Computed values

[LDA] WMnFeAl (No. 216) (remark: without LO-TO splitting): maximum zone-center phonon frequency (no LO-TO splitting) = 365 1/cm
[PBEsol] BaCaNi (No. 11), +2% [100] uniaxial strain, lateral dimensions fixed (remark: without LO-TO splitting): maximum zone-center phonon frequency (no LO-TO splitting) = 178 1/cm
[LDA] MgAgNiAl (No. 216) (remark: without LO-TO splitting): maximum zone-center phonon frequency (no LO-TO splitting) = 305 1/cm
[PBEsol] InAlN2 (No. 25) (remark: without LO-TO splitting): maximum zone-center phonon frequency (no LO-TO splitting) = 731 1/cm
[AM05] In2PdNi (No. 123) (remark: without LO-TO splitting): maximum zone-center phonon frequency (no LO-TO splitting) = 195 1/cm
[HSE06] NaBiTi2O6 (No. 146) (remark: without LO-TO splitting): maximum zone-center phonon frequency (no LO-TO splitting) = 841 1/cm
[r2SCAN] CsAcSeTe (No. 160), uniaxial [0001] strain of -1.6% (remark: without LO-TO splitting): maximum zone-center phonon frequency (no LO-TO splitting) = 129 1/cm
[MACE-MPA-0 (machine-learned potential)] Rb2K2OBr2 (No. 139) (remark: without LO-TO splitting): maximum zone-center phonon frequency (no LO-TO splitting) = 276 1/cm
[HSE06] Ba2Zn2SiPb (No. 187), +2.25% shear deformation between [1-100] and [11-20] (remark: without LO-TO splitting): maximum zone-center phonon frequency (no LO-TO splitting) = 225 1/cm
[PET-OMAD-S (machine-learned potential)] LaAgCdSb2 (No. 156) (remark: without LO-TO splitting): maximum zone-center phonon frequency (no LO-TO splitting) = 149 1/cm
[LDA] LiCa4B3N6 (No. 229) (remark: without LO-TO splitting): maximum zone-center phonon frequency (no LO-TO splitting) = 1772 1/cm
[r2SCAN] MgAuIn (No. 216) (remark: without LO-TO splitting): maximum zone-center phonon frequency (no LO-TO splitting) = 206 1/cm
[PBEsol] LiYRhP (No. 216) (remark: without LO-TO splitting): maximum zone-center phonon frequency (no LO-TO splitting) = 358 1/cm
[r2SCAN] CaWO4 (I41/a), at 3 GPa (remark: without LO-TO splitting): maximum zone-center phonon frequency (no LO-TO splitting) = 933 1/cm [experiment: CaWO4 (I41/a) at ambient pressure: highest zone-centre phonon = 911 cm⁻¹ (room-temperature Raman scattering)]
[r2SCAN] K2O (No. 136) (remark: without LO-TO splitting): maximum zone-center phonon frequency (no LO-TO splitting) = 277 1/cm
[r2SCAN] YAl3O6 (No. 146) (remark: without LO-TO splitting): maximum zone-center phonon frequency (no LO-TO splitting) = 765 1/cm
[HISS+SOC] AgInCl4 (No. 82), at p = 3 GPa (remark: without LO-TO splitting): maximum zone-center phonon frequency (no LO-TO splitting) = 337 1/cm
[MACE-MPA-0+D3(BJ) (machine-learned potential)] Al2SeS (P3m1), on the lattice of Ga2SeS (remark: without LO-TO splitting): maximum zone-center phonon frequency (no LO-TO splitting) = 418 1/cm
[LDA] ZrCuIn (F-43m) (remark: without LO-TO splitting): maximum zone-center phonon frequency (no LO-TO splitting) = 224 1/cm
[optB88-vdW] YInS2 (No. 166), cell parameters taken from ScInS2 (remark: without LO-TO splitting): maximum zone-center phonon frequency (no LO-TO splitting) = 291 1/cm
[PBEsol] Ba2CuAgCd2S5 (Cm) (remark: without LO-TO splitting): maximum zone-center phonon frequency (no LO-TO splitting) = 300 1/cm
[PET-OMAD-S (machine-learned potential)] Na2CdTe2 (No. 156) (remark: without LO-TO splitting): maximum zone-center phonon frequency (no LO-TO splitting) = 210 1/cm
[r2SCAN] CaZn2PI3 (No. 6) (remark: without LO-TO splitting): maximum zone-center phonon frequency (no LO-TO splitting) = 378 1/cm
[PBEsol] CuAgB2S4 (I-4), +2.4% biaxial strain in the (100) plane (remark: without LO-TO splitting): maximum zone-center phonon frequency (no LO-TO splitting) = 634 1/cm